Benchmark for CeGa2 (P6/mmm)

Net moment. Measurements give 0.4667 μB (saturation moment per atom). Calculations give 0.339 μB/atom with DFT-HSE06, 0.204 μB/atom with rSCAN, 0 μB/atom with DFT-PBE, 0.35 μB/atom with DFT-r2SCAN, 0.263 μB/atom with vdW-DF2, 0.213 μB/atom with BLYP+SOC, 0.178 μB/atom with DFT (LDA), 0.156 μB/atom with DFT-PBEsol and 0.291 μB/atom with OFR2.

Lattice constant c. Measurements give 4.32 Å (C32) and 4.31 Å (AlB2 type). Calculations give 4.121 Å with DFT-PBEsol.